DFT results

| Compound | Space group | Case | Theory | Remark | Result | lab value |
|---|---|---|---|---|---|---|
| PbCu2GeSe4 | I-4, tetragonal | - | PET-OMAD-S (machine-learned potential) | - | lowest zone-center optical phonon frequency (negative if imaginary) 21.46 cm-1 | - |
| ZrMg2GeO6 | R3, rhombohedral | - | DFT (PBE) | - | effective mass of electrons 0.50 m₀ | - |
| intermetallic Ni7Au | Fm-3m, cubic | - | EAM (force field) | - | aggregate compressional wave velocity VP 4.907 km s⁻¹; isotropic aggregate VS 2.531 km s⁻¹; Debye temperature from elastic constants 372.3 K | - |
| In5AlN6 (indium aluminum nitride) | P-4m2, tetragonal | +2.25% biaxial strain in the (001) plane | PET-OMAD-S (machine-learned potential) | - | cell volume per atom 14.8 Å^3/atom | - |
| intermetallic CuZr | Cm, monoclinic | - | DFT (PBEsol) | - | closest interatomic contact involving copper 2.517 Å | - |
| Sn3SSe5 | R3, rhombohedral | -1.5% biaxial strain in the (0001) plane | PBE+D3(BJ) | - | a 6.503 Å; unit cell dimension c 18.22 Å; density 5.846 g/cc; avg. NN distance rNN 2.656 Å; shortest Sn nearest-neighbour distance 2.595 Å; first-shell Sn bond distance (max.) 2.718 Å | - |
| VNbS3Te | P3m1, trigonal | - | MACE-MPA-0 (machine-learned potential) | doubtful: it includes the strain energy of another functional's geometry | formation enthalpy -0.79 eV per atom | - |
| BaCaTi2O6 (barium calcium titanium oxide) | Fm-3m, cubic | on the lattice of BaSrTi2O6 | BLYP | - | theoretical Eg 1.70 eV | - |
| HfSiTe | P4/nmm | -1.5% uniaxial strain along [110] | PBE+D3(BJ) | - | average transverse strain 0.658 % | - |
| Al4Se3S | P3m1, trigonal | - | PET-OMat-S+D3(BJ) (machine-learned potential) | - | lowest zone-center optical phonon frequency (negative if imaginary) 10.63 cm-1 | - |
| Ca3Mn2O7 (calcium manganese oxide) | Cmcm, orthorhombic | -2.4% biaxial strain in the (001) plane | DFT (PBEsol) | - | net spin moment 0.50 μB per atom | - |
| rock salt MgS | Fm-3m, cubic | - | DFT (PBEsol) | - | theoretical Eg 2.73 eV | - |
| CsCd4As3 (cesium cadmium arsenide) | P4/mmm, tetragonal | - | revPBE | - | formation enthalpy -0.29 eV per atom | - |
| CrWN2 (chromium tungsten nitride) | P-3m1, trigonal | +2% uniaxial strain along [0001] | DFT (PBEsol) | doubtful | average transverse strain -0.496 % | - |
| BeZn3S4 | P3m1 | - | SevenNet-0 (machine-learned potential) | - | modulus of rigidity (Hill average) 32.05 GPa; E_VRH 83.79 GPa; C11 115.2 GPa; C12 54.70 GPa; C13 43.95 GPa; C33 137.4 GPa | - |
| ScBa2Cu3O7 | Pmmm | - | DFT (PBE) | - | cell volume per atom 13.5 Å^3/atom | - |
| Mo2TaN3 | P-3m1 | at 1.5 GPa | SCAN | - | theoretical Eg 0.00 eV | - |
| Ni4Pd4Ge3Si5 | Pm, monoclinic | - | MACE-MPA-0 (machine-learned potential) | - | modulus of rigidity (Hill average) 57.41 GPa; E_VRH 151.3 GPa | - |
| orthorhombic TiNiSi | Pnma | at 3 GPa | DFT (PBE) | - | cell volume per atom 13.0 Å^3/atom | TiNiSi (Pnma) at ambient pressure: volume 13.19 Å³/atom (diffraction) |
| Hf2ZrSe6 (hafnium zirconium selenide) | P-3m1, trigonal | - | PBE0 | - | theoretical Eg 1.46 eV | - |
| In3PAs2 | Pmm2 | +2% biaxial strain in the (001) plane | DFT (PBEsol) | - | lowest zone-center optical phonon frequency (negative if imaginary) 42.29 cm-1 | - |
| trigonal Te | - | - | optB88-vdW | - | modulus of rigidity (Hill average) 17.08 GPa; E_VRH 42.45 GPa; C11 39.19 GPa; C12 10.67 GPa; C13 25.52 GPa; C33 68.65 GPa | shear modulus 16.7 GPa (polycrystal, 298 K), Young's modulus 41.2 GPa (A8), C11 32.7 GPa (trigonal, single crystal, constant electric field), C12 9 GPa (single crystal, 293 K, ultrasonic), C13 24.9 GPa (single crystal), C33 72.2 GPa (trigonal, single crystal) |
| TaMoC2 (tantalum molybdenum carbide) | P4/mmm, tetragonal | - | DFT (r2SCAN) | - | C13 170.4 GPa; C33 675.7 GPa; C44 163.8 GPa; νH 0.258; aggregate compressional wave velocity VP 7.225 km s⁻¹; isotropic aggregate VS 4.128 km s⁻¹ | - |
| PtCoNi2Si4 (platinum cobalt nickel silicide) | Pm, monoclinic | -1.6% uniaxial strain along [010] | DFT (PBEsol) | - | first-shell Si bond distance (max.) 2.581 Å; average transverse strain 0.696 % | - |